Computed values

Within DFT (PBE), wurtzite BP (P6₃mc) is found to have an effective mass of electrons of 0.35 m_e. In experiments on BP (zincblende, F-43m), the electron mass is 0.67 m_e (300 K).

Within DFT (PBE), FeCu₃Sb₂ (P4mm) is found to have a volumetric mass density of 8.215 g/cc, a mean NN distance of 2.619 Å, a lattice parameter along the a axis of 3.974 Å, a cell length c of 6.273 Å and a mean distance d_avg of the 9 nearest atoms from the Fe site of 2.713 Å.

Within PBE0, Al₂O₃ (P3̄m1) is found to have a calculated E_g^dir of 7.245 eV. As measured, Al2O3 (α, R-3c) has a band gap of 8.8 eV (300 K).

Within DFT (PBE), GeTiO₄ (I4₁md) is found to have a calculated E_g^dir of 1.337 eV.

Within DFT (PBEsol), Cu₂NiRu₂ (Immm) (in the Co₂NiCu₂ lattice) is found to have a calculated energy gap of 0.00 eV.

Within DFT (PBE), VSiC2 (R3m) is found to have an electronic DOS in a window of about ±0.2 eV centered on the Fermi energy of 0.533 states/eV per atom and a ⟨v_F⟩ of 2.555 10⁵ m/s.

In₂Co₃S₂ (R3̄m) (shear strain of +0.75% between the [0001] and [112̄0] directions) was studied in BLYP, where its calculated energy gap equals 0.00 eV. In experiments on unstrained In2Co3S2 (R-3m), the band gap is 0 eV (a metal, no gap).

AlB3Sb4 (C2/m) was studied in PBE+D3(BJ), where its electronic DOS in a window of about ±0.4 eV centered on the Fermi energy equals 0.240 states/eV per atom.

Within DFT (PBE), rhombohedral NbKO₃ (biaxial ε_∥ = -1%, (0001) plane) (remark: doubtful) is found to have a shortest center-to-vertex distance in the O coordination polyhedron of 1.881 Å and a d_max from O to its first coordination shell of 1.881 Å.

Within DFT (PBE), NaCl-type CsI (under biaxial strain of +3% in the (111) plane, other dimensions fixed) is found to have a strain-induced change in total energy of 6.005 meV atom⁻¹ and an avg. in-plane stress (+ = tension) of 0.493 GPa.

Zn₄SeTe₃ (I4̄2m) was studied in DFT (PBEsol), where its calculated energy gap equals 1.16 eV.

GeBi₂S₂Te₂ (R3m) (under an applied pressure of 1.5 GPa) was studied in DFT-LDA, where its average volume per atom equals 25.5 Å³/atom.